Formula & Symmetry & System & experiment & Theory & Remark & Result \\
\hline
rocksalt tin monophosphide & Fm-3m & under uniaxial strain of +3% in the [001] direction & - & PBE+D3(BJ) & - & lowest optical-branch frequency at the BZ center (negative for an imaginary mode) -55.56 1/cm \\
Zn3SSe2 & I-4m2 & - & - & GGA-PBEsol & - & calculated energy gap 1.44 eV \\
W2AuAl5 & P4/mmm & - & - & GGA-PBEsol & doubtful & N(E) within ~0.2 eV of E_F 0.200 states/eV per atom \\
WNbC2 & P4/mmm & - & - & PET-OMat-S (machine-learned potential) & - & mean atomic volume 10.9 Å3/atom \\
Ga2AlP3 & P3m1 & - & - & GLLB-SC & - & calculated energy gap 2.64 eV \\
PtSn4 & Ccce & under uniaxial strain of +3% in the [001] direction & unstrained PtSn4 (Ccce): volume = 23.39 Å³/atom (diffraction) & PET-MAD-S 1.6 (machine-learned potential) & - & mean atomic volume 24.4 Å3/atom \\
B3P2N & Cmc21 & - & - & GGA-PBEsol & - & mean atomic volume 9.6 Å3/atom \\
Zr2HfN3 & P-3m1 & - & - & GGA-PBE & - & N(E) within ~0.2 eV of E_F 0.302 states/eV per atom \\
HfZrGe2O8 & Cm & on the lattice of HfZrTi2O8 & - & RPBE & - & calculated minimum vertical band gap 2.994 eV \\
IrNi2Cu2Al5 & Cm & ε_biax = -1% in the (001) plane & - & r²SCAN & - & N(E) within ~0.2 eV of E_F 0.344 states/eV per atom \\
Na2Ti2Sb2O & I4/mmm & -2.4% biaxial strain in the (001) plane & - & GGA-PBE & - & N(E) within ~0.2 eV of E_F 0.517 states/eV per atom; spin polarization P close to the Fermi level -11.08 %; max. atomic spin moment m_s 0.079 Bohr magnetons; E(ε) − E(0) 11.39 meV/atom; ⟨σ_∥⟩ (tension positive) -3.654 GPa \\
Cs3Ag2Cl5 & P4/mmm & - & - & PET-MAD-S 1.6 (machine-learned potential) & - & lowest optical-branch frequency at the BZ center (negative for an imaginary mode) -65.01 1/cm \\
manganese chromite & I41md & - & MnCr2O4 (Fd-3m): bulk modulus = 212 GPa (powder, 300 K, synchrotron XRD in helium-loaded diamond-anvil cell) & PET-OMat-S (machine-learned potential) & doubtful & K_0 163 GPa \\
ordered Mg0.75Zn0.25O & P4/mmm & - & - & r²SCAN & - & calculated minimum vertical band gap 4.399 eV \\
PtCuAl2 & Cm & - & - & GGA-PBE & - & formation energy per atom -0.59 eV per atom \\
CoNi2 & Fm-3m & - & - & r²SCAN & doubtful: it includes the strain energy of another functional's geometry & formation energy per atom 0.49 eV per atom \\
HfMoN2 & P-3m1 & - & - & DFT-LDA & - & Fermi-surface average of v_F 3.891 10⁵ m/s \\
4H-silicon carbide & - & ε_biax = +4.5% in the (0001) plane & - & GFN1-xTB (tight binding) & - & E(ε) − E(0) 64.21 meV/atom; ⟨σ_∥⟩ (tension positive) 18.71 GPa \\
ordered Hf0.2Ti0.8N & I4/m & -4.5% biaxial strain in (100), no Poisson relaxation & - & GFN1-xTB (tight binding) & - & E(ε) − E(0) 66.90 meV/atom; ⟨σ_∥⟩ (tension positive) -30.63 GPa \\
Ga3BIn & Pm-3m & - & - & GGA-PBE & - & mass per unit volume 6.038 g/cm^3; average nearest-neighbour interatomic distance 2.445 Å; cell parameter a 4.516 Å; mean distance d_avg of the 2 nearest atoms from the Ga site 2.258 Å \\
ordered Ga0.25Al0.75N & P3m1 & - & - & revPBE & - & CBM effective mass 0.28 m_0 \\
LiInV2O7 & C2 & - & - & r²SCAN & - & max. atomic spin moment m_s 0.000 Bohr magnetons \\
MnCoP & P-62m & - & - & MACE-MPA-0 (machine-learned potential) & - & shear modulus (VRH average) 99.25 GPa; polycrystalline Young's modulus (Hill) 243.0 GPa; elastic tensor component C11 270.9 GPa; elastic tensor component C12 60.43 GPa; elastic tensor component C13 103.5 GPa; elastic tensor component C33 246.5 GPa \\
CsCl-type YRh & - & under uniaxial strain of -1.5% in the [001] direction & - & DFT-LDA & - & lowest optical-branch frequency at the BZ center (negative for an imaginary mode) 149.9 1/cm \\
corundum-type titanium(III) oxide & - & - & volume = 10.44 Å³/atom (diffraction) & GGA-PBEsol & - & mean atomic volume 10.2 Å3/atom \\
SrPbSn2O6 & P4/mmm & - & - & GGA-PBE & doubtful: it includes the strain energy of another functional's geometry & formation energy per atom -1.79 eV per atom \\
Sr3V2AlO9 & Cm & - & - & PBE+U & - & cell parameter a 9.466 Å; b-axis length 5.494 Å; c-axis length 6.719 Å; interaxial angle β in the conventional cell 90.60 ° \\
AgCuAl2 & P2/m & +2.4% biaxial strain in (001), no Poisson relaxation & - & GGA-PBE & - & lowest optical-branch frequency at the BZ center (negative for an imaginary mode) 88.90 1/cm \\
Ba2ScSbO6 & P4/mmm & P4/mmm-type order, 67% pairs of dissimilar atoms & - & GGA-PBE & - & energy relative to the Fm-3m ordering 34.87 meV/atom \\
NbMoCN & P3m1 & +1.5% uniaxial strain along [0001], other dimensions held & - & r²SCAN & - & average nearest-neighbour interatomic distance 2.185 Å; shortest center-to-vertex distance in the C coordination polyhedron 2.158 Å; longest C bond length in the first coordination shell 2.236 Å \\
TiNb5W2C4 & Pm & - & - & GGA-PBEsol & - & formation energy per atom -0.50 eV per atom \\
Al2B4N5Sb & P3m1 & - & - & optB88-vdW & doubtful: it includes the strain energy of another functional's geometry & formation energy per atom -0.72 eV per atom \\